K3Zn2F7 (I4/mmm): calculated and measured properties

### Lattice constant a
| source | value | notes |
|---|---|---|
| r²SCAN | 4.05 Å | calculated |
| expt. | 4.063 Å | Sr3Ti2O7 type |
| expt. | 4.06 Å | diffraction |

### Lattice constant c
| source | value | notes |
|---|---|---|
| r²SCAN | 21.09 Å | calculated |
| expt. | 21.171 Å | diffraction |

### Volume
| source | value | notes |
|---|---|---|
| DFT-LDA | 13.61 Å³/atom | calculated |
| PET-MAD-S 1.6 (machine-learned potential) | 14.39 Å³/atom | calculated |
| GGA-PBEsol | 14.46 Å³/atom | calculated |
| r²SCAN | 14.41 Å³/atom | calculated |
| HSE | 14.78 Å³/atom | calculated |
| r2SCAN+rVV10 | 14.17 Å³/atom | calculated |
| r2SCAN+D3(BJ)-ATM | 14.27 Å³/atom | calculated |
| MS0 | 14.69 Å³/atom | calculated |
| optB88-vdW | 14.81 Å³/atom | calculated |
| GGA-PBE | 15.31 Å³/atom | calculated |
| expt. | 14.54 Å³/atom | diffraction |
| expt. | 14.60 Å³/atom | diffraction |